Computed values

| Compound | Symmetry | System | observed | Theory | Calculated E_g [eV] |
|---|---|---|---|---|---|
| tetragonal ordered BaHf0.5Zr0.5N2 | I-4 | - | - | HLE17 | 2.84 |
| orthorhombic MgLuNO | Pmc2_1 | fixed MgLaNO cell | - | HSE06 hybrid DFT | 2.56 |
| tetragonal LiBaInSb2 | I-4m2 | - | - | HSE06 hybrid DFT | 0.49 |
| tetragonal TiIrGeSi | P4mm | - | - | vdW-DF2 | 0.00 |
| LiTaF6 | Fm-3m | on the lattice of LiVF6 | - | mTASK | 8.19 |
| rhombohedral GaAlSe3 | R3c | fixed GaAlS3 cell | - | DFT-LDA | 0.84 |
| tetragonal ZnAl2Te4 | P-42m | - | - | rSCAN | 1.96 |
| triclinic ordered SeIBr0.25Cl0.75 | P1 | - | - | GW (G₀W₀@r2SCAN) | 2.16 |
| monoclinic BiBr3 | C2/m | - | - | r2SCAN+rVV10 | 3.03 |
| orthorhombic ordered In0.5Ga0.5P0.5Sb0.5 | Pmm2 | fixed InGaAsSb cell | - | HSE06 hybrid DFT | 0.28 |
| tetragonal Hg3Zn4Se7 | I-4m2 | fixed Hg3Zn4S7 cell | - | DFT-LDA | 0.34 |
| tetragonal Li2SrSiO4 | I-42m | - | - | evGW@r2SCAN | 8.48 |
| triclinic YAlIn2F8 | P-1 | - | - | DD-RSH-CAM | 4.55 |
| rhombohedral Na2SrSnBr6 | R3 | fixed Na2CaSnBr6 cell | - | revM11 | 8.65 |
| AuF2 | Cmce | -1% uniaxial strain along [001] | - | HISS | 0.00 |
| trigonal SrMg2N2 | P-3m1 | - | - | HSE06 hybrid DFT | 2.87 |
| 8H-SiC | P63mc | +1.5% uniaxial strain along [1-100] | unstrained SiC (8H, P63mc): band gap = 2.86 eV (indirect, exciton gap) | mTASK | 2.41 |
| WSTe | Cm | - | - | HSE06 hybrid DFT | 0.77 |
| monoclinic SrPb2O2Br2 | C2/m | - | - | HSE06 hybrid DFT | 3.38 |
| orthorhombic MgIr3 | Imm2 | - | - | r2SCAN+rVV10 | 0.00 |
| cubic VRu2Hg | Fm-3m | external pressure of 10 GPa | - | DFT-LDA | 0.00 |
| zinc-blende GaN | - | external pressure of 4 GPa | GaN (zincblende, F-43m) at ambient pressure: band gap = 3.3 eV (0 K, direct) | HSE06 hybrid DFT | 3.20 |
| TaW2MoP4 | Pmm2 | - | - | SCAN | 0.00 |
| scheelite-type LuVO4 | I4_1/a | (110)-plane biaxial strain: +2.4%, cell clamped out of plane | unstrained LuVO4 (I41/amd): band gap = 3.76 eV (optical absorption) | TPSSh | 3.50 |